formula; space group; case; theory; remark; result; expt.
AuNCO; Cmcm; -; GGA-PBEsol; doubtful: two programs disagree under PBEsol; average volume per atom 16.6 A^3/atom; -
Sc3ZrCu2; P4/mmm, no. 123; under biaxial strain of +2.4% in the (001) plane; AM05; doubtful; ΔE vs. the undeformed cell 8.907 meV atom⁻¹; -
Al2Se3; Cc, no. 9; under biaxial strain of -1% in the (001) plane; r2SCAN+rVV10; -; "ΔE vs. the undeformed cell 1.270 meV atom⁻¹; average in-plane stress (σ_xx + σ_yy)/2 (tensile > 0) -0.851 GPa"; -
Mg4ZnS2Te2Se; Cm, no. 8; -; r2SCAN meta-GGA; -; ΔH_f -1.23 eV atom⁻¹; -
V7Ge; Pm-3; -; PBEsol+DMFT; -; "largest local d moment surviving at long times in the paramagnet 0.225 μ_B; maximum equal-time d-shell moment 1.903 μ_B; quasiparticle mass enhancement 1.284"; -
MnZrF6; Fm-3m, no. 225; using the MnTiF6 cell parameters; PET-OMat-S (machine-learned potential); without LO-TO splitting; ω_max(Γ) 725 1/cm; -
Rb; I4/mmm; -; GGA-PBEsol; -; bulk modulus B 3 GPa; Rb (bcc (Rb-I), Im-3m): bulk modulus 2.46 GPa (powder, 300 K, x-ray diffraction)
Re3N; P-6m2, no. 187; -; GGA-PBEsol; -; lowest zone-centre optic mode frequency (negative when imaginary) 126.3 1/cm; -
In3AuBi4; I-42m, no. 121; using the In3AuSb4 cell parameters; HSE06 hybrid DFT; -; calculated E_g 0.00 eV; -
Cu2ZrTe3; C2/m, no. 12; at 2 gigapascals; MACE-MPA-0 (machine-learned potential); -; average volume per atom 24.3 A^3/atom; -
Al3AsSb2; I-4m2, no. 119; -1.5% axial strain in the [001] direction; PBEsol+D3(BJ); -; "ΔE vs. the undeformed cell 1.012 meV atom⁻¹; uniaxial stress (+ tensile, − compressive) -0.808 GPa"; -
RuPt5; C2/m, no. 12; -; HSE06 hybrid DFT; -; density of electronic states g(E) within roughly 0.2 eV on either side of the Fermi level 0.956 states/eV per atom; -